First-principles data

According to PET-MAD-S 1.6 (machine-learned potential), Li₅H₄F (space group R3̄m, No. 166) (remark: without LO-TO splitting) has a highest optical phonon frequency at Γ of 1139 1/cm. At the HISS level, Hf2SnSb3 (space group P-4m2) (+0.75% biaxial strain in the (100) plane) shows a calculated bandgap energy of 0.00 eV. According to DFT-PBEsol, HfNbVN3 (space group P312) has a net magnetic moment μ of 0.08 μB per atom. At the hybrid DFT (HSE06) level, Ga4Bi3Sb (space group P-43m) shows a calculated bandgap energy of 0.00 eV. In the lab, ReO3 (Pm-3m) at ambient pressure shows a volume of 13.02 Å³/atom (diffraction). According to SOGGA, cubic ReO₃ (under 6 GPa pressure) has a cell volume per atom of 13.0 Å³ per atom. At the evGW0@r²SCAN level, B₃As₂Sb (space group I4̄m2, No. 119) (+2% biaxial strain in (001), no Poisson relaxation) shows a calculated direct band gap of 1.481 eV. At the r²SCAN+rVV10 level, GeBi₂Se₄ (space group R3m, No. 160) (remark: doubtful: the gap is so narrow that the bands may be inverted) shows an effective mass of electrons of 0.28 m_e. At the hybrid DFT (HSE06) level, MgAu₂SiTe₄ (space group I4̄2m, No. 121) shows an E_f of -0.30 eV atom⁻¹. At the DFT (r2SCAN) level, WGeSi (space group C2/m, No. 12) (remark: doubtful) shows a direction-averaged Drude plasma frequency of 2.670 eV. At the DFT (r2SCAN) level, hexagonal Gd2O2S (space group P-3m1) shows a min. optical phonon freq. at Γ (imag. as negative) of 104.7 1/cm. At the DFT-PBEsol level, Ti₄CoNi₇ (space group P2/m, No. 10) shows an E_f of -0.38 eV atom⁻¹. According to AM05, VGaO₃ (space group R3̄, No. 148) has a calculated bandgap energy of 0.00 eV. According to DFT (r2SCAN), Nb₂In (space group I4/mmm, No. 139) has a phonon-limited in-plane resistivity ρ_ab at 300 K of 21.97 μΩ cm, a phonon-limited resistivity along the c axis at 300 K of 106.4 μΩ cm, a dimensionless electron–phonon coupling λ_el-ph of 0.450 and an electron mean free path at 300 K of 4.634 nm. At the SevenNet-l3i5 (machine-learned potential) level, Cd₂HgZnTe₃S (space group Pmm2, No. 25) shows an arithmetic mean of the Voigt and Reuss shear moduli of 13.90 GPa, a Hill Young's modulus E_H of 37.07 GPa, a maximum zone-centre vibrational frequency of the computational cell of 232.7 1/cm, a ν (Hill average) of 0.334, a polycrystalline longitudinal sound velocity of 3.076 km/s and an aggregate shear-wave velocity V_S of 1.536 km/s. According to MACE-MPA-0 (machine-learned potential), Zr₂CuAs₄ (space group P4̄m2, No. 115) (+1.5% biaxial strain in (001), no Poisson relaxation) has a min. optical phonon freq. at Γ (imag. as negative) of 80.66 1/cm. At the DFT (r2SCAN) level, CdCN₂ (space group I4̄m2, No. 119) shows a calculated bandgap energy of 2.36 eV. According to hybrid DFT (HSE06), BaAlGaO₄ (space group Cc, No. 9) has an E_f of -2.74 eV atom⁻¹. At the DFT (LDA) level, ZnIn₂Se₄ (space group P4̄2m, No. 111) (+2% biaxial strain in (001), no Poisson relaxation) (remark: without LO-TO splitting) shows a highest optical phonon frequency at Γ of 221 1/cm. At the HISS level, Lu₂ScSn₃O₆ (space group C2/m, No. 12) shows a DOS within ~0.4 eV of E_F of 0.106 states/eV per atom. According to SevenNet-l3i5 (machine-learned potential), V₂Ir₃Ga (space group P4/mmm, No. 123) has a C44 of 11.52 GPa, a ν (Hill average) of 0.425, a polycrystalline longitudinal sound velocity of 4.201 km/s, an aggregate shear-wave velocity V_S of 1.517 km/s and a θ_D from the mean sound velocity of 212.3 K. At the vdW-DF3-opt1 level, ZrTe (space group P4/nmm, No. 129) (-1.2% isotropic strain within the (001) plane) (remark: without LO-TO splitting) shows a highest optical phonon frequency at Γ of 196 1/cm. According to DFT (r2SCAN), AgInGa₄S₄Se₄ (space group P4̄2m, No. 111) (strained +0.75% in shear between [110] and [001]) has a calculated bandgap energy of 0.78 eV. At the DFT (r2SCAN) level, Ta₂VMnCo₂ (space group C2/m, No. 12) (remark: doubtful) shows a crystallographic density D_x of 12.09 g/cm^3, a mean NN distance of 2.528 Å, a lattice parameter a of 8.262 Å, a b of 4.942 Å, a unit-cell parameter c of 4.766 Å and a lattice parameter β (conventional cell) of 124.3 °. In experiments on unstrained MgO (Fm-3m), the band gap is 7.7 eV (direct, optical). According to WC, MgO (space group Fm-3m) (+3.6% biaxial strain in the (110) plane, other dimensions held) has a calculated bandgap energy of 3.98 eV.